Computed values

Q: What does GGA-PBEsol give for ordered CdSe$_{0.25}$Te$_{0.75}$ in Amm2?
A: The computed energy gap is 0.3 eV.

Task: estimate the WC result for CuIn$_{3}$La$_{3}$Pt$_{2}$ in P$\bar{6}$2m.
Answer: computed energy gap 0.0 eV

Q: What does HSE give for Y8Si3Ge5O28 in P1?
A: The computed energy gap is 6.1 eV.

Task: estimate the HSE result for Mo$_{3}$Ta$_{4}$W$_{2}$ (10$\bar{1}$0) in P$\bar{3}$m1 (11.7 Å film).
Answer: computed energy gap 0.0 eV

Task: estimate the HSE result for Ru$_{2}$SnU$_{2}$ (100) in P4/mbm (3.7 Å film).
Answer: computed energy gap 0.0 eV

Task: estimate the HSEsol result for In$_{2}$Se in P2$_{1}$/m.
Answer: computed energy gap 0.0 eV

Q: What does GGA-PBEsol give for a (11-20) film of PtAu3 (about 7 Å thick ({110} on the underlying cubic axes), with Ni for the outermost Au)?
A: The computed energy gap is 0.0 eV.

Task: estimate the r²SCAN result for CHf$_{2}$N$_{2}$V (11$\bar{2}$0) in P3m1 (9.4 Å film).
Answer: computed energy gap 0.0 eV

Task: estimate the LDA (VWN)+SOC result for a 2D form of SSb$_{2}$Te$_{2}$ in R$\bar{3}$m (2 layers).
Answer: computed energy gap 0.3 eV

Q: What does HSE12 give for the (010) surface of Sc3InN4 in Pmmn (11.3 Å film)?
A: The computed energy gap is 2.1 eV.

Q: What does SCAN+rVV10 give for a 2D form of Cl$_{6}$MgV$_{2}$ in C2/m (2 layers) (remark: not the ground state)?
A: The computed energy gap is 2.6 eV.

Q: What does GGA-PBEsol give for AgGaO$_{4}$Zn$_{2}$ (100) in I$\bar{4}$2m (9.6 Å film)?
A: The computed energy gap is 0.7 eV.

Q: What does HSE give for AuMg$_{4}$PdPt$_{2}$ (10$\bar{1}$0) in R$\bar{3}$m (3.9 Å film)?
A: The computed energy gap is 0.0 eV.

Q: What does HSE03 give for a 2D form of Cl$_{3}$LiZn in Cmc2$_{1}$ (1 layer)?
A: The computed energy gap is 6.0 eV.

Q: What does HSE give for AlNb$_{2}$W$_{12}$ in I4/m?
A: The computed energy gap is 0.0 eV.

Q: What does PBEsol+SOC give for a film, in (10$\bar{1}$0) orientation, of SnTi$_{2}$ (about 8 Å thick, with Ga for the outermost Sn)?
A: The computed energy gap is 0.0 eV.

Q: What does HSEsol give for the (11-20) surface of MgCu2Se2 in R-3m (11.7 Å film)?
A: The computed energy gap is 1.5 eV.

Task: estimate the HSE result for Sr2OTe in Cmcm.
Answer: computed energy gap 2.3 eV

Task: estimate the r²SCAN result for CdSSe$_{2}$TeZn$_{3}$ in Ima2.
Answer: computed energy gap 1.0 eV

Q: What does HISS give for CdHg$_{2}$Se$_{3}$ (010) in Cc (6.5 Å film)?
A: The computed energy gap is 1.9 eV.

Q: What does r²SCAN-L give for V9Mo in C2/m?
A: The computed energy gap is 0.0 eV.

Task: estimate the rev-vdW-DF2 result for ordered InP$_{0.25}$Sb$_{0.75}$ in R3m.
Answer: computed energy gap 0.0 eV

Task: estimate the HSE result for Cs$_{2}$F$_{6}$RbSc in Fm$\bar{3}$m.
Answer: computed energy gap 8.7 eV

Q: What does DFT-LDA give for SSe$_{5}$W$_{3}$ in Cm?
A: The computed energy gap is 0.9 eV.

Q: What does WC give for Ag$_{3}$Cu$_{7}$ (110) in Pmmm (6.1 Å film)?
A: The computed energy gap is 0.0 eV.

Task: estimate the HSEsol result for the (110) surface of Li2BrI in I-42d (4.3 Å film).
Answer: computed energy gap 5.8 eV

Q: What does HSE give for Sc$_{4}$ZnZr (110) in P4/mmm (4.5 Å film)?
A: The computed energy gap is 0.0 eV.

Q: What does HISS give for AlGeSc (100) in P4/nmm (7.7 Å film)?
A: The computed energy gap is 0.0 eV.

Q: What does HSE give for FeGe2 in P42/mnm?
A: The computed energy gap is 0.6 eV.
As measured, FeGe2 (I4/mcm) has a band gap of 0 eV (metallic, no gap).

Task: estimate the HSEsol result for In3Al3SeSTe4 in Cm.
Answer: computed energy gap 1.9 eV

Task: estimate the HSE result for the (10-10) surface of MgPb2S2Se in P-3m1 (14.0 Å film).
Answer: computed energy gap 1.2 eV

Task: estimate the HSE result for LaP$_{2}$Y in R$\bar{3}$m.
Answer: computed energy gap 0.0 eV